Simulation summary

compound & space group & system & method & remark & calculated band-gap energy [eV] & expt. \\
\hline
InBNP & P3m1 & - & PBE0 & - & 1.39 & - \\
BaSrTiPbO$_6$ & Pmm2, orthorhombic & biaxially strained by +0.8% in the (001) plane & HSEsol & - & 2.55 & - \\
W$_4$S$_5$Se$_3$ & Pm, monoclinic & biaxially strained by +3% in the (001) plane & HSE06@PBE & - & 0.93 & - \\
zinc-blende GaN & F$\bar{4}$3m, cubic & - & WC & - & 1.69 & band gap = 3.23 eV (cubic, 300 K) \\
W$_2$SSe$_3$ & P3m1, trigonal & - & LDA (VWN) & doubtful: the k-points may have missed a band edge, or a crossing of bands & 0.75 & - \\
zinc-blende AlAs & F-43m & -1.5% biaxial strain in the (110) plane & GW (G0W0 from LDA) & - & 1.72 & unstrained AlAs (cubic, F-43m): band gap = 2.16 eV (indirect) \\
α-cristobalite SiO2 & P41212 & - & PBE+D3(BJ)-ATM & - & 5.64 & SiO2 (quartz, P3121): band gap = 9.0 eV (approximate) \\
Sn$_6$Pb$_2$SSe$_5$Te$_2$ & Pm, monoclinic & - & PBE0@PBE & doubtful: the k-points may have missed a band edge, or a crossing of bands & 1.73 & - \\
MgCd2O3 & P3m1 & at 16 GPa & PBE & - & 0.26 & - \\
tetragonal VIr & - & - & PBEsol & - & 0.00 & - \\
KF & Fm-3m & +2% uniaxial strain along [001] & HSE06 & - & 8.19 & unstrained KF (NaCl structure, Fm-3m): band gap = 11.0 eV (approximate value) \\
SbBP$_2$ & P$\bar{4}$m2, tetragonal & - & r²SCAN & - & 0.00 & - \\
WMoO$_6$ & Pm, monoclinic & shear strain of +1.5% between the [100] and [010] directions & HSE06@PBE & - & 2.96 & - \\
Ca$_3$BaO & Pm$\bar{3}$m, cubic & - & PBEsol & - & 0.00 & - \\
Ti$_3$Co$_2$NiSi$_3$ & Amm2, orthorhombic & +2.25% biaxial strain in (001), no Poisson relaxation & r²SCAN & - & 0.00 & - \\
ScAlN$_2$O$_8$ & C2, monoclinic & - & B3LYP & - & 6.15 & - \\
WSSe & P$\bar{3}$m1, trigonal & - & rev-vdW-DF2 & - & 0.80 & WSSe (P3m1): optical gap = 1.84 eV (film, 1 layer, photoluminescence band centre) \\
BaPbHf2O6 & Amm2 & - & HSE06@PBE & - & 5.14 & - \\
AgCrSe2 & R3m & spins alternating (0001) planes & HSE03 & - & 1.14 & AgCrSe2 (ordered layered phase, R3m): band gap = 0.5 eV (single crystal, optical conductivity from reflectivity) \\
TaNbC2 & P-6m2 & at 5 GPa & r²SCAN & - & 0.00 & - \\
LiNbO$_3$ & C2/m, monoclinic & - & PBEsol & - & 3.61 & LiNbO3 (R3c): optical gap = 3.8 eV (single crystal, onset of fundamental absorption, approximate) \\
Ba$_2$TiZrO$_6$ & P4/mmm, tetragonal & in the unit cell of Ba$_2$HfZrO$_6$ & HSE06 & - & 3.12 & unstrained Ba2TiZrO6 (alloy, Pm-3m): band gap = 3.3 eV (diffuse reflectance) \\
Ge$_2$SSe & P2$_1$/m, monoclinic & biaxially strained by +2.4% in the (001) plane & HSE06@PBE & - & 1.67 & unstrained Ge2SSe (alloy, Pnma): band gap = 1.38 eV (polarised absorption and photoreflectance) \\
MnAu & Pm$\bar{3}$m, cubic & - & PW91 & - & 0.00 & MnAu (phase not stated): band gap = 0 eV (metallic, no gap) \\
CdHgSeTe & P3m1 & - & HSE06 & - & 0.00 & - \\
ilmenite-type ZnSnO$_3$ & - & biaxially strained by +1% in the (0001) plane & HSE06@PBE & - & 3.11 & unstrained ZnSnO3 (R-3): optical gap = 3.7 eV (at an unstated temperature, by optical absorption) \\
SnPtS$_4$ & P2/m, monoclinic & biaxially strained by -2.25% in the (001) plane & HSE06@PBE & - & 1.10 & - \\
Mg$_2$SnSiO$_6$ & R3, rhombohedral & - & PBE & - & 3.38 & - \\
wurtzite BN & - & - & HSE06 & - & 6.54 & BN (hexagonal, P63/mmc): band gap = 5.96 eV (quasi-direct) \\
antifluorite K$_2$Te & - & - & GW (G0W0 from PBE) & - & 3.94 & - \\
B3 MgS & - & +1.5% axial strain along [111] at fixed cross-section & GW (G0W0 from LDA) & - & 4.94 & - \\
cubic AlP & - & biaxially strained by +1.6% in the (110) plane & PBEsol & - & 1.33 & unstrained AlP (F-43m): band gap = 2.49 eV \\